Calculated properties

When a freestanding sheet of ZrTe₂ (biaxially strained in plane by +3%) is calculated with r2SCAN meta-GGA, the ionisation energy is 5.05 eV. When Sn₂Pb₄S₄TeSe (Amm2) ((001) biaxial strain, ε = +0.5%) is calculated with GGA-PBE, the computed band gap is 0.85 eV. When TiCoCuAl (Pmmm) is calculated with GGA-PBE, the mass per unit volume is 6.250 g/cc, the avg. NN distance r_NN is 2.526 Å, the unit-cell parameter a is 2.986 Å, the unit-cell parameter b is 4.075 Å, the c lattice constant is 4.309 Å and the ⟨d⟩ from the Cu site to its 12 NNs is 2.704 Å. When Al₂GaAs₂P (P3m1) is calculated with DFT-LDA, the computed band gap is 1.23 eV. When GaInSe₂ (R3m) is calculated with HSE06@PBE (remark: doubtful: the step to a band edge, which was taken from another method's bands, may not hold here), the computed band gap is 0.74 eV. We ran GGA-PBE on VSr₂ScO₆ (P4/mmm) (external pressure of 6 GPa) and found that its density of electronic states g(E) within roughly 0.2 eV on either side of the Fermi level is 0.126 states/eV per atom. We ran DFT-LDA on Ti₂WNbO₈ (Immm) (ε_[100] = +3%, uniaxial) and found that its density of electronic states g(E) within roughly 0.4 eV on either side of the Fermi level is 0.554 states/eV per atom, its E_strain is 8.154 meV atom⁻¹ and its uniaxial stress σ (positive in tension) is 8.191 GPa. We ran DFT-LDA on a freestanding sheet of SiPH₆F and found that its harmonic average of the effective mass of holes over crystal directions is 3.543 m0. We ran DFT-LDA on CdMnO₂ (P4/mmm) (remark: not the ground state) and found that its density of electronic states g(E) within roughly 0.2 eV on either side of the Fermi level is 0.153 states/eV per atom, its average electron speed at the Fermi level is 3.152 10⁵ m/s, its spin polarisation near the Fermi level is 64.67 % and its highest spin magnetic moment among all atomic sites is 4.431 μ_B. We ran GGA-PBE on Pt₂CoSi₆ (I4/mmm) (with the lattice vectors of CoNi₂Si₆) and found that its avg. NN distance r_NN is 2.309 Å and its ⟨d⟩ from the Pt site to its 8 NNs is 2.380 Å. We ran GGA-PBE on Fe₃Si (Pm3̄n) (remark: doubtful) and found that its mass per unit volume is 7.094 g/cc. In the lab, Fe3Si (D0_3, Fm-3m) shows a density of 7.25 g/cm³ (from lattice parameters). We ran SevenNet-l3i5 (machine-learned potential) on MoC (P63/mmc) and found that its heat of formation is -0.01 eV atom⁻¹. Experiment gives MoC (phase not stated) a formation enthalpy of -28.5 kJ/mol (298.15 K). We ran GGA-PBE on face-centered cubic Al and found that its density of electronic states g(E) within roughly 0.2 eV on either side of the Fermi level is 0.388 states/eV per atom, its average electron speed at the Fermi level is 14.99 10⁵ m/s, its Voigt–Reuss–Hill shear modulus is 32.28 GPa, its E_Hill is 85.18 GPa, its C11 is 115.2 GPa and its C12 is 60.22 GPa. As measured, Al (Fm-3m) has a shear modulus of 25 GPa (approximate), a Young's modulus of 69 GPa (wire), a C11 of 107 GPa (face-centred cubic, literature experiment) and a C12 of 60.7 GPa (300 K). When Li₅PS₄Cl₂ (Amm2) (+1% (001) biaxial strain, out-of-plane dimension fixed) is calculated with r2SCAN meta-GGA, the electron band mass is 1.21 m0. We ran r2SCAN meta-GGA on CuAu-I ordered GaInAs₂ and found that its Voigt–Reuss–Hill shear modulus is 36.17 GPa, its E_Hill is 91.30 GPa, its C11 is 118.5 GPa, its C12 is 24.53 GPa and its C13 is 47.69 GPa. We ran PET-OMat-S (machine-learned potential) on B₃N₂P (P6̄m2) (remark: doubtful: it includes the strain energy of another functional's geometry) and found that its heat of formation is -0.29 eV atom⁻¹. We ran GGA-PBE on Mg7V (I4/mmm) (+2.4% biaxial strain in the (110) plane, other dimensions held) and found that its density of electronic states g(E) within roughly 0.4 eV on either side of the Fermi level is 0.548 states/eV per atom, its highest spin magnetic moment among all atomic sites is 2.575 μ_B, its E_strain is 6.349 meV atom⁻¹ and its mean in-plane normal stress in the tension-positive convention is 1.895 GPa. We ran r2SCAN meta-GGA on FeSr₂I₆ (Fm3̄m) and found that its atomic volume is 35.1 Å^3/atom. When GaMnPt₂ (Fm3̄m) is calculated with GGA-PBEsol, the density of electronic states g(E) within roughly 0.2 eV on either side of the Fermi level is 0.516 states/eV per atom, the average electron speed at the Fermi level is 6.057 10⁵ m/s, the spin polarisation near the Fermi level is -18.03 % and the highest spin magnetic moment among all atomic sites is 3.651 μ_B. When PtMnO₃ (R3c) is calculated with WC (remark: doubtful: it includes the strain energy of another functional's geometry), the heat of formation is -0.89 eV atom⁻¹. We ran GGA-PBE on a sheet of In3GaSe3S (-1.2% biaxial strain in its plane) (remark: doubtful) and found that its ionisation energy is 5.95 eV. When TiZr₂NbO₈ (P4̄m2) is calculated with GGA-PBE (remark: doubtful), the density of electronic states g(E) within roughly 0.4 eV on either side of the Fermi level is 0.304 states/eV per atom and the spin polarisation near the Fermi level is 35.85 %. When Ag₂KCl₃ (Immm) is calculated with GGA-PBE (remark: doubtful), the harmonic average of the effective mass of holes over crystal directions is 0.898 m0. We ran PET-OMat-S (machine-learned potential) on PbCd2S3 (Cmmm) (remark: without LO-TO splitting) and found that its maximum zone-center phonon frequency (no LO-TO splitting) is 282 cm⁻¹. We ran DFT-LDA on Al₃GaB₂N₆ (P3m1) and found that its atomic volume is 9.1 Å^3/atom. We ran PET-OMat-S (machine-learned potential) on NbTa₃O₁₀ (Cm) ((100) biaxial strain, ε = +0.75%) and found that its E_strain is 1.898 meV atom⁻¹ and its mean in-plane normal stress in the tension-positive convention is 2.895 GPa. We ran r2SCAN meta-GGA on Co₃Ru₃Nb₂ (P4̄m2) (ε_[100] = +1%, uniaxial) and found that its density of electronic states g(E) within roughly 0.2 eV on either side of the Fermi level is 0.989 states/eV per atom, its E_strain is 0.696 meV atom⁻¹ and its uniaxial stress σ (positive in tension) is 1.946 GPa. We ran RPBE on VNiSbO₆ (Cc) (remark: not the ground state) and found that its computed band gap is 0.45 eV. When In2AlP2As (P3m1) (on the lattice of In2GaP2As) is calculated with LAK, the computed direct gap E_g,dir is 1.295 eV. We ran GGA-PBE on Fe7Co5Ni2 (Cmmm) and found that its density of electronic states g(E) within roughly 0.4 eV on either side of the Fermi level is 0.949 states/eV per atom, its spin polarisation near the Fermi level is -67.58 % and its highest spin magnetic moment among all atomic sites is 2.809 μ_B. We ran GGA-PBEsol on CLYC (YLiCs₂Cl₆) and found that its computed band gap is 4.85 eV. When it is measured, the band gap is 7.5 eV (estimate from optical spectroscopy). When TaScPb₂S₆ (C2/m) (ε_[100] = +0.5%, uniaxial) is calculated with GGA-PBE (remark: doubtful), the electron band mass is 0.45 m0.